Simulation summary

At the HSE06 hybrid DFT level, CsLiCdTe2 (space group I-4m2) shows a theoretical min. direct gap of 2.369 eV.
According to vdW-DF2, ordered GaP0.8Sb0.2 (space group Cm) (cell parameters taken from Ga5As4Sb) (remark: doubtful: the gap is so narrow that the bands may be crossed or inverted) has a theoretical min. direct gap of 0.092 eV.
At the WC level, NaBC (space group P6_3/mmc) ((0001) biaxial strain, ε = -3%) shows a theoretical min. direct gap of 0.394 eV.
According to HSE03, AuBiOSe (space group Cmme) (cell parameters taken from YAuOSe) has a theoretical min. direct gap of 0.703 eV.
At the HSE06 hybrid DFT level, CdO (space group I4/m) shows a theoretical min. direct gap of 1.613 eV. As measured, CdO (rocksalt, Fm-3m) has a smallest direct gap of 2.3 eV (optical band gap).
At the B3LYP level, Ga4InAs4Sb (space group Imm2) shows a theoretical min. direct gap of 0.831 eV.
According to HSE06+D3(BJ), InS (space group R3m) has a theoretical min. direct gap of 1.699 eV. Experiment gives InS (orthorhombic, Pnnm) a smallest direct gap of 2.58 eV (single crystal, 10 K, optical absorption).
According to M06-SX, In3PSb2 (space group I-4m2) has a theoretical min. direct gap of 0.356 eV.
At the M11 level, ordered Cs0.25K0.75Cl (space group Cmmm) ((010) biaxial strain, ε = +1.5%) shows a theoretical min. direct gap of 10.50 eV.
According to TPSSh, H4NF (space group P6_3mc) has a theoretical min. direct gap of 7.718 eV.
According to DFT-LDA, Bi2MgO6 (space group P4_2/mnm) ((001) biaxial strain, ε = -0.5%) (remark: doubtful: the k-points may have missed a band edge, or a crossing of bands) has a theoretical min. direct gap of 0.566 eV. When Bi2MgO6 (P42/mnm) is measured, the band gap is 1.8 eV (approximate, n-type conducting).
At the HSE06+D3(BJ) level, Mo3S3Se2Te (space group Cm) ((001) biaxial strain, ε = -1.5%) shows a theoretical min. direct gap of 1.731 eV, an E_strain of 7.014 meV/atom and a direction-averaged in-plane stress σip (positive for tension) of -4.177 GPa.